Within SevenNet-0 (machine-learned potential), Li4Tl2Al2Se5S3 (space group P1) is found to have a volume per atom of 24.5 Å³ per atom.

Within GGA-PBEsol, Zr6ZnSb2 (space group P-62m) is found to have a volume per atom of 21.3 Å³ per atom.

HfZrTaNbSn2 (space group C2) was studied in PET-OMat-S (machine-learned potential), where its volume per atom equals 21.3 Å³ per atom.

Hf6ZrTi2 (space group P6/mmm) was studied in GGA-PBEsol, where its volume per atom equals 20.5 Å³ per atom.

Cd3PbSSeTe2 (space group Fmmm) was studied in PET-OMAD-S (machine-learned potential), where its volume per atom equals 25.6 Å³ per atom.

Within SevenNet-0 (machine-learned potential), CeSn3S8 (space group Pm-3m) is found to have a volume per atom of 22.3 Å³ per atom.

Within r²SCAN, MgSc5Ni6 (space group Immm) is found to have a volume per atom of 15.3 Å³ per atom.

V3Mo2Rh (space group P4/mmm) was studied in r²SCAN, where its volume per atom equals 14.1 Å³ per atom.

TiSb2P2 (space group Amm2) was studied in HSE, where its volume per atom equals 21.1 Å³ per atom.

Within MACE-MPA-0 (machine-learned potential), GaAl4N2P3 (space group Cm) is found to have a volume per atom of 16.6 Å³ per atom.

clinopyroxene CaZnGe2O6 was studied in r²SCAN, where its volume per atom equals 11.9 Å³ per atom. In the lab, CaZnGe2O6 (C2/c) shows a volume of 12.01 Å³/atom (298 K, diffraction).

GaAl4P4As (space group Cm) was studied in PET-OMat-S (machine-learned potential), where its volume per atom equals 21.4 Å³ per atom.

Pd5PtAl2 (space group I4/mmm) was studied in r²SCAN, where its volume per atom equals 14.6 Å³ per atom.

Within r2SCAN+D3(BJ)-ATM, La2GeI2 (space group R-3m) is found to have a volume per atom of 37.9 Å³ per atom. Experimentally, it has a volume of 37.51 Å³/atom (diffraction).

Pb2TiSnO6 (space group I4mm) was studied in MACE-MPA-0+D3(BJ) (machine-learned potential), where its volume per atom equals 13.2 Å³ per atom.

Within r²SCAN, LiAgMn2TiSe6 (space group P312) is found to have a volume per atom of 20.7 Å³ per atom.

Within HSE, CrAlB (space group P2/m) is found to have a volume per atom of 11.3 Å³ per atom.

In5AlP6 (space group R3) was studied in r²SCAN, where its volume per atom equals 24.7 Å³ per atom.

LuAgTe2 (space group P-3m1) was studied in rev-vdW-DF2, where its volume per atom equals 28.1 Å³ per atom.

Within HSE, RuInO4 (space group P2/c) (remark: not the ground state) is found to have a volume per atom of 11.6 Å³ per atom.

ordered Ge0.4Si0.6 (space group C2/c) was studied in GGA-PBEsol, where its volume per atom equals 21.0 Å³ per atom.

Within SevenNet-0+D3(BJ) (machine-learned potential), ZrP2O6F2 (space group P-3m1) is found to have a volume per atom of 13.7 Å³ per atom.

Within SevenNet-0 (machine-learned potential), rhombohedral BiAlO3 (space group R3c) is found to have a volume per atom of 11.3 Å³ per atom.

Within PET-MAD-S 1.6 (machine-learned potential), SrGeN2 (space group P21/c) is found to have a volume per atom of 15.2 Å³ per atom.

Within r2SCAN+D3(BJ), CuS2C2O6F6 (space group P-1) is found to have a volume per atom of 12.5 Å³ per atom. As measured, it has a volume of 13.02 Å³/atom (diffraction).

La2Co3Ir (space group R-3m) was studied in MACE-MPA-0 (machine-learned potential), where its volume per atom equals 17.2 Å³ per atom.

Within HSE, La3ScO6 (space group R-3) is found to have a volume per atom of 16.4 Å³ per atom.

Within GGA-PBEsol, Fe2Pt2Pd5 (space group C2/m) is found to have a volume per atom of 14.1 Å³ per atom.

Ag3Sn (space group P63/mmc) was studied in r2SCAN+rVV10, where its volume per atom equals 18.6 Å³ per atom. Experimentally, Ag3Sn (Pmmn) has a volume of 18.49 Å³/atom (diffraction).

Within HSE, InGaAl4SbAs5 (space group Cm) is found to have a volume per atom of 24.8 Å³ per atom.

PbSn3Te2Se2 (space group Cmmm) was studied in LDA, where its volume per atom equals 28.5 Å³ per atom.

Within PET-OMAD-S (machine-learned potential), BePbSb2 (space group I-42d) is found to have a volume per atom of 28.6 Å³ per atom.